First-principles data

G0W0 with spin-orbit coupling predicts that Cd₃Ga₂Te₆ (C2) has a theoretical E_gap of 1.6 eV. HSE predicts that BaCoSiO₄ (P6₃) has a theoretical E_gap of 4.4 eV. HSE gives Bi₂Al₄O₉ (Pbam) a theoretical E_gap of 4.2 eV. QSGW gives MgZrO₃ (R-3) a theoretical E_gap of 8.3 eV. HSE gives Cu₈CoGa₇O₁₆ (P1) a theoretical E_gap of 0.3 eV. GW (G₀W₀@r2SCAN) predicts that Sr₂MgTeO₆ (C2/m) (start: r²SCAN) has a theoretical E_gap of 5.6 eV. r2SCANh predicts that YWN₂ (P-1) has a theoretical E_gap of 0.5 eV. r²SCAN gives BiAs3 (R-3m) a theoretical E_gap of 0.0 eV. HSE gives BiCoC₃O₃ (I4₁/amd) a theoretical E_gap of 2.2 eV. G0W0 with spin-orbit coupling gives RbPt₂S₃ (R-3m) a theoretical E_gap of 2.1 eV. HSE predicts that Zr₁₅RuO₃₂ (P1) has a theoretical E_gap of 2.8 eV. PBE0 gives MnZr₈Si₇O₃₂ (C2) a theoretical E_gap of 3.8 eV. HSE predicts that Lu₈MnGe₃O₂₀ (P1) has a theoretical E_gap of 2.9 eV. HSE gives NaSmTe₂ (R-3m) (remark: 4f levels left out) a theoretical E_gap of 1.8 eV. HSE06+D3 predicts that AgInSnSe₄ (I-4) has a theoretical E_gap of 1.6 eV. Measurements on AgInSnSe4 (tetragonal) find a band gap of 0.94 eV. an optimally tuned hybrid with spin-orbit coupling gives olivine-type LiScGeO₄ a theoretical E_gap of 7.2 eV. r²SCAN gives CaZrN₂ (R-3m) a theoretical E_gap of 0.8 eV. HSE gives Rb2MgSnTe4 (I-42m) a theoretical E_gap of 1.8 eV. r²SCAN gives Mn4C (Pm-3m) a theoretical E_gap of 0.0 eV. HSE predicts that K₃Ca₂F₇ (I4/mmm) has a theoretical E_gap of 8.2 eV. DD-RSH-CAM with spin-orbit coupling gives HgCd₄Ga₂Se₈ (P2) a theoretical E_gap of 1.8 eV. r2SCAN+rVV10 gives CuMgInTe₃ (C222) a theoretical E_gap of 0.8 eV. r2SCAN+U predicts that CaV₂O₄ (P2₁/c) has a theoretical E_gap of 1.2 eV. In the lab, CaV2O4 (calcium ferrite type, Pnma) shows an optical gap of 0.07 eV (polycrystal, optical conductivity). HSE predicts that beta-SnB₄O₇ has a theoretical E_gap of 4.8 eV. HSE predicts that chalcopyrite AgAlTe₂ has a theoretical E_gap of 2.1 eV. In the lab, it shows a band gap of 2.3 eV. HSE predicts that BaCu₃Se₃ (C2/m) has a theoretical E_gap of 0.0 eV. HSE gives Gd7FeSc8O16 (R-3m) a theoretical E_gap of 0.0 eV. r2SCANh gives Zn₁₆ZrTi₇O₃₂ (C2/m) a theoretical E_gap of 2.9 eV. HSE06+D3 gives Cs₂TeO₄ (Pnma) a theoretical E_gap of 5.1 eV. G0W0 with spin-orbit coupling gives AgCdGaTe₃ (Cm) a theoretical E_gap of 0.7 eV. HSE predicts that Ba₃SnO₅ (Amm2) has a theoretical E_gap of 4.1 eV. HSE gives SnGeO₄ (Cmmm) a theoretical E_gap of 3.0 eV.